Simulation summary

| crystal | space group | system | theory | remark | result | lab value |
|---|---|---|---|---|---|---|
| Heusler GaRu2V | - | - | r2SCAN | - | density 10.06 g/cm³; energy above competing phases -145 meV/atom; cohesive energy 5.58 eV/atom; states at Fermi level 0.13 per eV per atom | - |
| pyroxene-type BiGaO3 | - | (010) surface plane | HSE06, as a correction to r2SCAN+rVV10 | about 1.9 eV more on a face of like energy | ionisation energy by HSE06 5.33 eV; electron affinity by HSE06 2.20 eV | - |
| InN2Ti3 | P6_3/mmc | - | r2SCAN | - | bulk modulus 179 GPa | - |
| spinel MgRh2O4 | Fd-3m | - | r2SCAN | - | volume 11.2 Å³/atom | volume 11.08 Å³/atom (diffraction) |
| Be8Sn7GeAs12P4 | P1 | (001) surface | r2SCAN | may be polar | surface energy 0.95 J/m2 | - |
| MgO3S | R-3 | - | r2SCAN | - | density 2.94 g/cm³; energy above competing phases 76 meV/atom; cohesive energy 4.66 eV/atom | - |
| GaNZr2 | P6_3/mmc | dilute C impurity | r2SCAN | - | heat of solution of C on N's site -1.81 eV; heat of solution of C on N's site at saturation -0.16 eV; change of volume by one atom of C on N's site 3.0 Å³ | - |
| RuTa4 | R-3m | - | r2SCAN | - | volume 16.9 Å³/atom | - |
| Au4Ba3Ge4 | Immm | - | r2SCAN | - | calculated band gap 0.00 eV | - |
| AgGaSSe | Cc | - | DD-r2SCANH with spin-orbit coupling | - | calculated band gap 2.10 eV | AgGaSSe (alloy, I-42d): band gap 2.33 eV (nanostructure, UV-vis absorption edge extrapolation) |
| spinel CdSc2Se4 | - | (311) surface plane | r2SCAN+rVV10 | - | surface energy 0.74 J/m2 | - |
| Ag2MgSiS4 | Pc | (230) surface | r2SCAN | perhaps lowered by a distortion | surface energy 0.41 J/m2 | - |
| CI5Y4 | C2/m | - | r2SCAN+rVV10 | - | shear modulus 23 GPa; Young's modulus 56 GPa | - |
| Bi6Ca5Tl2 | Pbam | - | r2SCAN+rVV10 | - | bulk modulus 34 GPa | - |
| Ca5Ge3O11 | P-1 | Ga replacing Ge | the study of a defect (r2SCAN, against HSE06's band edges, with one trapped carrier's self-interaction removed) | - | defect's formation energy in mid-gap, under the growth that favours it 0.98 eV | - |
| wolframite-type InNbO4 | - | - | G₀W₀@r2SCAN (with r2SCAN's spin-orbit coupling added) | - | calculated least direct gap by G0W0 with spin-orbit coupling 5.18 eV; calculated excess of the least direct gap over the band gap by G0W0 with spin-orbit coupling 0.11 eV | - |
| Cu4La3Sb4 | Immm | (105) surface plane | r2SCAN | perhaps lowered by a distortion | surface energy 0.68 J/m2 | - |
| BaGa2O4 | Pmmn | (010) surface plane | r2SCAN | - | surface energy 1.02 J/m2 | - |
| CaGa10O16 | R3m | - | r2SCAN | - | shear modulus 61 GPa; Young's modulus 164 GPa | - |
| arsenopyrite-type AsFeTe | - | Co replacing Fe | r2SCAN, against HSE06's band edges | - | dopant donor level below the conduction-band bottom 0.23 eV; defect's deepest level, from the nearer band edge 0.23 eV; defect's acceptor level, above the valence-band top 1.31 eV | - |
| RaSr3Ti4O12 | I4mm | - | r2SCAN+rVV10 | - | density 5.92 g/cm³; energy above competing phases 14 meV/atom; cohesive energy 6.54 eV/atom | - |
| Sc32NiSb31 | Im-3m | - | r2SCAN | - | largest atomic moment 0.29 μB; magnetisation 0.07 T; size of the spin polarisation at Fermi level 48 % | - |
| S2Sb2Te | R3m | - | r2SCAN+rVV10 | - | density 5.36 g/cm³; energy above competing phases 45 meV/atom; cohesive energy 3.04 eV/atom | - |
| CaB2C2 | I4/mcm | - | HSE06+D3 | - | net moment 0.00 μB/atom | - |
| CoIr2 | Immm | - | r2SCAN | - | volume 13.2 Å³/atom | - |
| BiGaO2 | P63/mmc | - | r2SCAN | - | energy of formation -1.37 eV/atom | - |
| Ru3Ta | Pm-3m | - | r2SCAN | - | shear modulus 140 GPa; Young's modulus 364 GPa | - |
| AsS16Te7 | R-3m | - | HSE06+D3 | - | calculated band gap 0.00 eV | - |
| NTiV2 | P4/nmm | neutral N-site vacancy | r2SCAN | - | change of the net moment by a vacancy 1.09 μB | - |
| BaGe7P10 | P1 | - | the study of doping limits (r2SCAN, against HSE06's band edges) | - | n-type doping limit below the conduction-band bottom 0.03 eV | - |
| BiLiS2 | R-3m | - | r2SCAN | - | shear modulus 26 GPa; Young's modulus 67 GPa | - |
| Sc2GeO5 | C2/c | neutral O vacancy | r2SCAN | - | change of the net moment by a vacancy 0.00 μB | - |